DFT results

According to PET-OMat-S+D3(BJ) (machine-learned potential), Zn<sub>2</sub>PBr in R3m has a volume of 23 Å³/atom. According to PET-OMAD-S (machine-learned potential), GaAl2PAs2 in Imm2 has a volume of 22 Å³/atom. According to SevenNet-l3i5 (machine-learned potential), CrB-type HfNi has a volume of 16 Å³/atom. At the PET-MAD-S 1.6 (machine-learned potential) level, Si<sub>2</sub>GeC in P-4m2 shows a volume of 15 Å³/atom. At the PBE+D3(BJ) level, WMoS4 in Cm shows a volume of 17 Å³/atom. At the DFT (PBEsol) level, PtNi<sub>6</sub> in C2/m shows a volume of 11 Å³/atom. In the lab, MgAu (Pm-3m) shows a volume of 17.48 Å³/atom (diffraction). According to DFT (PBEsol), CsCl-type MgAu has a volume of 17 Å³/atom. According to PBE+D3(BJ), WMoSe<sub>4</sub> in C2/m has a volume of 20 Å³/atom. According to DFT (PBEsol), TiCoCuAl in Pmm2 has a volume of 13 Å³/atom. According to DFT (PBEsol), magnesium germanium nitride (MgGeN<sub>2</sub>) in P3m1 has a volume of 12 Å³/atom. When Ge (Fd-3m) is measured, the volume is 22.64 Å³/atom (298 K, diffraction). According to DFT (PBE), diamond-cubic Ge in Fd-3m has a volume of 24 Å³/atom. In experiments on CoFe (Pm-3m), the volume is 11.66 Å³/atom (diffraction). At the DFT (PBEsol) level, CoFe in R-3m shows a volume of 11 Å³/atom. According to PET-MAD-S 1.6 (machine-learned potential), LaMg<sub>4</sub> in Fmmm has a volume of 27 Å³/atom. Experimentally, CsPbI3 (Pnma) has a volume of 44.51 Å³/atom (295 K, diffraction). At the PET-OMAD-S (machine-learned potential) level, alpha-CsPbI3 in Pm-3m shows a volume of 49 Å³/atom. At the MACE-MPA-0 (machine-learned potential) level, Ge<sub>3</sub>Sn in P-3m1 shows a volume of 26 Å³/atom. At the DFT (PBE) level, InGa<sub>3</sub>As<sub>4</sub> in Cm shows a volume of 25 Å³/atom.